DFT results

| crystal | symmetry | system | method | result | experiment |
|---|---|---|---|---|---|
| BaRh2Si9 | P-1, #2 | - | DFT (r2SCAN) | lattice parameter along the a axis 6.234 Å; unit-cell parameter b 6.254 Å; lattice parameter c 11.12 Å | - |
| Sr2TiPtO6 | I4/m | - | DFT (r2SCAN) | lattice parameter along the a axis 5.528 Å; lattice parameter c 7.913 Å | - |
| Ti5AlPb2 | I4/mcm, #140 | - | DFT (r2SCAN) | lattice parameter along the a axis 10.66 Å; lattice parameter c 5.214 Å; crystallographic density D_x 7.625 g/cm^3; mean distance to the closest neighbouring atom 2.729 Å; minimum distance between any two atoms 2.607 Å | - |
| TiCo6P4 | P-6m2, #187 | substitutional sulfur on the phosphorus site (6-fold site), 1 in 12 | DFT (r2SCAN) | lattice parameter along the a axis 6.450 Å; lattice parameter c 3.367 Å; doped-site bond distance d_avg, averaged over the 6 nearest neighbours 2.265 Å; change in cell volume per atom 0.237 % | - |
| Ni3In | Pm-3m, #221 | - | DFT-PBEsol | lattice parameter along the a axis 3.683 Å; crystallographic density D_x 9.671 g/cm^3; mean distance to the closest neighbouring atom 2.604 Å; mean interatomic distance between nickel and its 12 nearest neighbouring atoms 2.604 Å | a = 3.75 Å (powder) |
| fergusonite YTaO4 | C2/c, #15 | substitutional chromium on the yttrium site, 1 in 4 | DFT-PBEsol | lattice parameter along the a axis 6.866 Å; unit-cell parameter b 10.86 Å; lattice parameter c 4.973 Å; doped-site bond distance d_avg, averaged over the 8 nearest neighbours 2.326 Å; change in cell volume per atom -2.713 % | - |
| BeO | Pm-3n, #223 | - | hybrid DFT (HSE06) | lattice parameter along the a axis 4.634 Å | - |
| tetradymite-type Bi2Te2Se | R-3m | Br substituting for Te, 1 in 14 | r2SCAN+D3(BJ) | lattice parameter along the a axis 4.345 Å; lattice parameter c 30.36 Å; doped-site bond distance d_avg, averaged over the 3 nearest neighbours 3.100 Å; change in cell volume per atom 0.335 % | - |
| TiVO4 | P-1, #2 | - | DFT (r2SCAN) | lattice parameter along the a axis 3.728 Å; unit-cell parameter b 6.359 Å; lattice parameter c 6.458 Å | - |
| In2GaP3 | R3 | - | DFT (r2SCAN) | lattice parameter along the a axis 7.027 Å; lattice parameter c 20.06 Å | - |
| YB4 | P4/mbm, #127 | - | DFT (r2SCAN) | lattice parameter along the a axis 7.102 Å; lattice parameter c 4.018 Å | a = 7.11, c = 4.02 Å (diffraction) |
| Zr6NiCl15 | Im-3m, #229 | substitutional sulfur on the chlorine site (site 1 of 2), 1 in 30 | DFT (r2SCAN) | lattice parameter along the a axis 10.24 Å; doped-site bond distance d_avg, averaged over the 2 nearest neighbours 2.473 Å; change in cell volume per atom -0.292 % | - |
| Ca3Pd2Au7 | C2/m, #12 | substitutional sodium on the calcium site (20-fold site), 1 in 9 | DFT (r2SCAN) | lattice parameter along the a axis 9.612 Å; unit-cell parameter b 5.550 Å; lattice parameter c 9.669 Å; doped-site bond distance d_avg, averaged over the 20 nearest neighbours 3.502 Å; change in cell volume per atom -0.085 % | - |
| Co2AlSi | Fm-3m, #225 | - | DFT-PBEsol | lattice parameter along the a axis 5.562 Å; crystallographic density D_x 6.676 g/cm^3; mean distance to the closest neighbouring atom 2.408 Å; minimum distance between any two atoms 2.408 Å | - |
| TaSiC2 | Cm | Ge substituting for Si (site 1 of 2), 1 in 12 | DFT (r2SCAN) | lattice parameter along the a axis 11.06 Å; unit-cell parameter b 3.258 Å; lattice parameter c 6.156 Å; doped-site bond distance d_avg, averaged over the 4 nearest neighbours 1.988 Å; change in cell volume per atom 0.602 % | - |
| SrLaIr4Ge4 | P4/mmm, #123 | substitutional arsenic on the germanium site (site 1 of 2), 1 in 16 | DFT (r2SCAN) | lattice parameter along the a axis 4.197 Å; lattice parameter c 10.70 Å; doped-site bond distance d_avg, averaged over the 5 nearest neighbours 2.523 Å; change in cell volume per atom 0.037 % | - |